DFT results

## lithium selenide (LiSe) [Cmce]
r²SCAN results
remark: doubtful: it relaxed to a cell whose proportions differ from the given one's by over 8%; without LO-TO splitting
highest zone-center phonon frequency: 304 cm⁻¹

## strontium oxide (SrO2) [C2/c]
DFT-LDA results
computed band gap: 2.88 eV

## ordered In0.5Al0.5S [Cc]
GGA-PBEsol results
mean electron effective mass: 0.31 electron masses

## tetradymite-type Sb2SeTe2 [R-3m]
DFT-LDA results
volume: 29.8 Å³ per atom
experiment: volume 30.32 Å³/atom (302 K, diffraction)

## barium bismuth aluminum oxide (BaBi2Al2O7) [R32]
r²SCAN results
remark: doubtful
hole mass (harmonic mean over directions): 1.734 m_e

## AgAlSe2 [P-4m2]
M06-SX results
computed band gap: 2.03 eV
experiment: AgAlSe2 (I-42d): band gap 2.55 eV

## intermetallic Ni2Ga2Al [P-3m1]
r²SCAN results
remark: without LO-TO splitting
highest zone-center phonon frequency: 361 cm⁻¹

## ordered HgS0.25Se0.75 [P-4m2]
PET-OMAD-S (machine-learned potential) results
volume: 27.9 Å³ per atom

## AsTeBr [P63mc]
PET-OMat-S+D3(BJ) (machine-learned potential) results
shear modulus (Hill average): 16.25 GPa
Young's modulus (Hill average): 39.97 GPa
elastic constant C11: 62.79 GPa
elastic constant C12: 20.41 GPa
elastic constant C13: 10.16 GPa
elastic constant C33: 31.45 GPa

## intermetallic Ba2PtAu [Amm2]
r²SCAN results
volume: 31.5 Å³ per atom

## Al2CuAsSe2 [I-4m2]
DFT-LDA results
elastic constant C13: 63.77 GPa
elastic constant C33: 104.1 GPa
elastic constant C44: 40.11 GPa
Poisson's ratio (Hill average): 0.322
longitudinal speed of sound in a polycrystal: 5.168 km/s
transverse speed of sound in a polycrystal: 2.648 km/s

## Cd3Mg2S4Te [R3m]
HSE results
computed band gap: 1.43 eV